DFT results

B2 YIr; revPBE; average volume per atom: 20.5 A^3/atom [expt.: volume 19.65 Å³/atom (diffraction)]